Task: estimate the GGA-PBEsol result for intermetallic BaSr3 (#221).
Answer: mean atomic volume 54 Å^3/atom

Task: estimate the r2SCAN meta-GGA result for Ti4NH3 (#166).
Answer: mean atomic volume 9 Å^3/atom

Q: What does r2SCAN+D4 give for BN (#42)?
A: The mean atomic volume is 9 Å^3/atom.
When BN (F-43m) is measured, the volume is 5.91 Å³/atom (diffraction).

Q: What does GGA-PBEsol give for ScPtSi (scandium platinum silicide) (#62)?
A: The mean atomic volume is 16 Å^3/atom.

Task: estimate the r2SCAN+rVV10 result for LaSbS (P4/nmm) (no spin).
Answer: mean atomic volume 26 Å^3/atom

Task: estimate the r2SCAN meta-GGA result for intermetallic TiMnGa2 (#139).
Answer: mean atomic volume 15 Å^3/atom

Task: estimate the HSE06 hybrid DFT result for beta-cristobalite SiO2 (#227).
Answer: mean atomic volume 17 Å^3/atom
Experiment gives it a volume of 15.04 Å³/atom (diffraction).

Q: What does r2SCAN+rVV10 give for CeAg3Te3 (R-3)?
A: The mean atomic volume is 28 Å^3/atom.

Task: estimate the r2SCAN meta-GGA result for RbSnIO6 (#182).
Answer: mean atomic volume 17 Å^3/atom

Q: What does r2SCAN meta-GGA give for Al2CTe (#122)?
A: The mean atomic volume is 19 Å^3/atom.

Q: What does r2SCANh give for MoCd7Sn8Sb8As8 (#1)?
A: The mean atomic volume is 31 Å^3/atom.

Q: What does r2SCAN+rVV10 give for CdAlSbTe (#29)?
A: The mean atomic volume is 32 Å^3/atom.